Simulation summary

* trigonal GaIn2B3Sb6 [P3m1]: PBEsol volume 24.3 Å³ per atom
* tetragonal Ge2HfSnO6 [I4/m]: PBEsol volume 12.5 Å³ per atom
* LaCeBr6 [P-6], -1.5% uniaxial strain along [0001]: MACE-MPA-0 (machine-learned potential) volume 31.9 Å³ per atom
* tetragonal sodium hydroxide [P4/nmm]: PET-OMAD-S+D3(BJ) (machine-learned potential) volume 9.5 Å³ per atom [measured: NaOH (P21/m): volume = 10.98 Å³/atom (diffraction)]
* hexagonal InGaO3 [P63/mmc]: PBEsol volume 11.5 Å³ per atom [measured: volume = 11.42 Å³/atom (diffraction)]
* monoclinic NaLi2Sc3N3Cl3 [Cm], ε_biax = -1.2% in the (010) plane: PET-OMat-S (machine-learned potential) volume 15.0 Å³ per atom
* orthorhombic HfVTi2O8 [Cmm2]: SevenNet-0 (machine-learned potential) volume 11.2 Å³ per atom
* Co2Si [P63/mmc]: rev-vdW-DF2 volume 10.5 Å³ per atom [measured: Co2Si (Pnma): volume = 10.89 Å³/atom (diffraction)]